Calculated properties

Within r2SCAN, a film, in (0001) orientation, of titanium (roughly 9 Å in thickness, outermost Ti sites occupied by Ta) is found to have a work function Φ of 5.0 eV. The (110) surface of RuNiAl2 (space group P4/mmm) (6.3 Å film) was studied in PBEsol, where its work function Φ equals 4.9 eV. The (001) surface of AgCuSn (space group I4/mmm) (6.3 Å film) was studied in r2SCAN (remark: doubtful), where its work function Φ equals 4.1 eV. Iodine incorporated on the tellurium sublattice (6-fold site) in a sheet of InAlSTe2 (dopant: I, 25%) was studied in PBEsol (remark: doubtful), where its work function Φ equals 5.1 eV. the Cu3Au-type ZrIr3 (111) surface (6.9 Å thick film) was studied in PBE, where its work function Φ equals 4.8 eV. Within BLYP, the (010) surface of AuCu4Al5 (space group Cm) (8.2 Å film) is found to have a work function Φ of 4.1 eV. The (110) surface of Mo (space group Im-3m) (11.2 Å film) was studied in PBEsol, where its work function Φ equals 4.6 eV. Measurements on it find a work function of 4.95 eV ((110) face). A film, in (111) orientation, of potassium (roughly 12 Å in thickness, outermost K sites occupied by Na) was studied in LDA, where its work function Φ equals 2.4 eV. Within r2SCAN, the (100) surface of TiGeSi (space group Fdd2) (6.1 Å film) is found to have a work function Φ of 4.1 eV. the Ni3Al2Sb2 (010) surface (space group #8) (5.9 Å thick film) was studied in r2SCAN, where its work function Φ equals 4.8 eV. the ordered Ta0.5Nb0.5N (11-20) surface (space group #187) (4.4 Å thick film) was studied in PBEsol, where its work function Φ equals 4.2 eV. Within r2SCAN, the palladium (111) surface (17.9 Å thick film) is found to have a work function Φ of 5.2 eV. Experiment gives the (111) surface of Pd (Fm-3m) a work function of 5.9 eV ((111) face). The (110) surface of rock-salt NbC (space group Fm-3m) (6.3 Å film) was studied in PBE, where its work function Φ equals 3.9 eV. Experimentally, NbC (Fm-3m) has a work function of 4.1 eV. Within rVV10, a nanosheet of HfSnS2Se2 (space group #10) (N = 3 layers) is found to have a work function Φ of 6.0 eV. Within LDA, the TiNiGe (100) surface (space group #62) (9.2 Å thick film) is found to have a work function Φ of 3.2 eV. Within PBE, the NiPd (10-10) surface (space group #164) (4.7 Å thick film) is found to have a work function Φ of 5.1 eV. the MoCo2B4 (001) surface (space group #71) (6.2 Å thick film) was studied in PBEsol, where its work function Φ equals 5.2 eV. A nanosheet of NbSSe was studied in rSCAN (remark: doubtful), where its work function Φ equals 5.5 eV. Within PBE, chlorine incorporated on the sulfur sublattice (next to 2 Hf and 1 Sn) in a sheet of HfSnS4 (dopant: Cl, 6.25%) is found to have a work function Φ of 5.7 eV. the MoReS2Te2 (110) surface (space group #44) (5.1 Å thick film) was studied in r2SCAN, where its work function Φ equals 4.7 eV. Within PBEsol, the HfZrNbN3 (010) surface (space group #44) (4.5 Å thick film) is found to have a work function Φ of 2.4 eV. the lithium nickel oxide (001) surface (space group #141) (8.3 Å thick film) was studied in PBE, where its work function Φ equals 4.9 eV. Within PBE, the (11-20) surface of Sn3Se2Te (space group P-3m1) (6.5 Å film) is found to have a work function Φ of 4.2 eV. the δ′-dititanium nitride (110) surface (5.8 Å thick film) was studied in PBEsol, where its work function Φ equals 3.3 eV.